* Cs3Au3SbAs (R3m, no. 160): hybrid DFT (HSE06) calculated smallest direct gap 1.83 eV
* KInSn2S6 (C2/m): hybrid DFT (HSE06) calculated smallest direct gap 2.58 eV
* monoclinic As2Se3 (P21/c): hybrid DFT (HSE06) calculated smallest direct gap 2.24 eV; vs lab value: As2Se3 (phase not stated): smallest direct gap 2.0 eV (single crystal, 300 K, optical absorption)
* LiGa2F7 (C222, no. 21): DFT (r2SCAN) calculated smallest direct gap 6.01 eV
* Li3Nd2LuSe2S4 (P-3m1, no. 164): hybrid DFT (HSE06) (remark: 4f levels left out) calculated smallest direct gap 3.23 eV, calculated energy gap including spin-orbit interaction 2.06 eV
* Ba2AuBi (Fm-3m, no. 225): hybrid DFT (HSE06) calculated smallest direct gap 1.16 eV
* CuZnGaSe3 (Cm, no. 8): r²SCANh calculated smallest direct gap 1.10 eV, theoretical density 5.45 g/cm^3, energy relative to the most stable decomposition products 15 meV per atom
* Li2BeF4 (Pbam): r²SCAN0 calculated smallest direct gap 12.70 eV, theoretical density 2.99 g/cm^3, energy relative to the most stable decomposition products 146 meV per atom
* CsMnFeTe3 (C2221): hybrid DFT (HSE06) calculated smallest direct gap 1.41 eV
* BaCo2O4 (C2, no. 5): r²SCAN+U calculated smallest direct gap 1.41 eV
* CaSc2ThO6 (R3, no. 146): hybrid DFT (HSE06) calculated smallest direct gap 6.25 eV, theoretical density 5.77 g/cm^3, energy relative to the most stable decomposition products 82 meV per atom
* Ca2CdAs2 (Cmc2_1, no. 36): hybrid DFT (HSE06) calculated smallest direct gap 1.58 eV; vs lab value: band gap 1.0 eV (UV/vis absorption)
* SrSiN2 (Fd-3m): hybrid DFT (HSE06) calculated smallest direct gap 1.32 eV; vs lab value: SrSiN2 (P21/c): optical gap 4.2 eV (roughly, at an unstated temperature)
* Al2Se3 (Cc): r²SCANh calculated smallest direct gap 3.12 eV, theoretical density 3.83 g/cm^3, energy relative to the most stable decomposition products -46 meV per atom; vs lab value: band gap 3.1 eV, density 3.91 g/cm³ (monoclinic)
* Rb2MnI6 (P-3m1): DFT-PBE calculated smallest direct gap 0.44 eV
* CsK3Pd2H4 (P4/mmm, no. 123): hybrid DFT (HSE06) calculated smallest direct gap 1.44 eV
* LiBeBO3 (P1, no. 1): hybrid DFT (HSE06) calculated smallest direct gap 8.56 eV
* Lu3BO6 (Cmc2_1, no. 36): DFT-PBE calculated smallest direct gap 4.53 eV
* Ra4Ba2Au3As3 (P-3m1, no. 164): hybrid DFT (HSE06) calculated smallest direct gap 0.99 eV
* BaMg(SO4)2 (P-3, no. 147): hybrid DFT (HSE06) calculated smallest direct gap 8.31 eV
* TlLaTe2 (Fm-3m, no. 225): r²SCAN+rVV10 calculated smallest direct gap 1.26 eV
* LiBO2 (R3, no. 146): hybrid DFT (HSE06) calculated smallest direct gap 7.05 eV; vs lab value: LiBO2 (P21/c): optical gap 7.56 eV (vacuum-UV transmission cutoff)
* AlAsO4 (Cmmm): DFT-PBE calculated smallest direct gap 1.25 eV
* Li4As2Se3 (P2/c): hybrid DFT (HSE06) calculated smallest direct gap 2.40 eV